Computed values

DFT-PBEsol run on CdHgC4N4Se3S in #1 finished: effective mass of electrons = 1.30 mₑ
DFT (r2SCAN) run on RbMgBiCl6 in #149 finished: calculated energy gap = 4.4 eV
MS1 run on Nb3Rh in #223, ε_biax = -2% in the (111) plane finished: V/N = 17 Å³/atom; vs expt.: unstrained Nb3Rh (Pm-3n): volume 16.73 Å³/atom (diffraction)
PET-OMAD-S (machine-learned potential) run on ZnTeO4 in #13, with the lattice vectors of ZnWO4 finished: min. optical phonon freq. at Γ (imag. as negative) = 132.2 cm⁻¹
hybrid DFT (HSE06) run on SnPtS2Se2 in #5 finished: calculated energy gap = 0.3 eV
hybrid DFT (HSE06) run on MgScPtZn in F-43m finished: min. optical phonon freq. at Γ (imag. as negative) = 84.65 cm⁻¹
PBE0 run on stannite Cu2HgGeS4, ε_biax = -1% in the (110) plane finished: calculated minimum direct band gap = 1.766 eV; vs expt.: unstrained Cu2HgGeS4 (high-temperature orthorhombic, Pmn21): band gap 1.6 eV
HSEsol run on LiCa2NS in #123 finished: calculated energy gap = 2.0 eV
DFT-PBEsol run on Al2InB2As5 in Cm finished: G_Hill = 50.93 GPa, aggregate Young's modulus Y (VRH) = 127.3 GPa, maximum zone-centre vibrational frequency of the computational cell = 600.6 cm⁻¹, ΔH_mix relative to Al3B2As5 (Imm2) and In3B2As5 (Imm2) = 5.239 meV/atom, ν_H = 0.250, empirical Vickers hardness estimate = 7.691 GPa
DFT-PBEsol run on MgAg2SnS4 in #82 finished: enthalpy of formation = -0.5 eV/atom
r²SCAN+D3(BJ)-ATM+SOC run on AgHg2GaTe4 in #121, ε_biax = +2.4% in the (001) plane finished: calculated energy gap = 0.0 eV
PET-OMat-S (machine-learned potential) run on MoRu3Al2 in #65 finished: min. optical phonon freq. at Γ (imag. as negative) = 115.6 cm⁻¹
DFT (r2SCAN) run on SrHOBr in #186 finished: direction-averaged hole mass m_h (harmonic mean) = 1.380 mₑ
DFT (r2SCAN) run on TaNi in #129 finished: enthalpy of formation = -0.2 eV/atom
DFT (r2SCAN) run on B3As2Sb in #119, under 2.5 GPa pressure (remark: without LO-TO splitting) finished: ω_max(Γ) = 710 cm⁻¹
DFT-PBEsol run on MgBeH2F2 in #5 (remark: doubtful: two programs disagree under PBEsol) finished: V/N = 15 Å³/atom
PET-OMAD-S+D3(BJ) (machine-learned potential) run on BiSeCl in #186, with the lattice vectors of BiSeBr finished: min. optical phonon freq. at Γ (imag. as negative) = 18.44 cm⁻¹
rVV10 run on MoSn2Se6 in #12 finished: bulk modulus = 38 GPa
DFT (r2SCAN) run on YTiIrZn in #216 finished: density of states N(E) averaged over approximately E_F ± 0.2 eV = 0.651 states/eV per atom, Fermi velocity averaged over the Fermi surface = 2.954 10⁵ m/s, intraband plasma frequency ω_p (isotropic average) = 3.050 eV, directionally averaged resistivity–mean free path product = 17.52 10⁻¹⁶ Ω m²
HSE03 run on Ba2Rh2Zn in Immm finished: density of states N(E) averaged over approximately E_F ± 0.2 eV = 0.344 states/eV per atom
SG4 run on inverse perovskite Ti3InN, +4.5% strain along the [001] axis, no transverse cell relaxation (remark: without LO-TO splitting) finished: ω_max(Γ) = 579 cm⁻¹
BEEF-vdW run on LiAgGa2Te4 in I-42m finished: bulk modulus = 32 GPa
hybrid DFT (HSE06) run on La2GeMoO8 in #82 finished: V/N = 14 Å³/atom
PET-OMAD-S (machine-learned potential) run on MoNb2N3 in Cm finished: enthalpy of formation = -1.1 eV/atom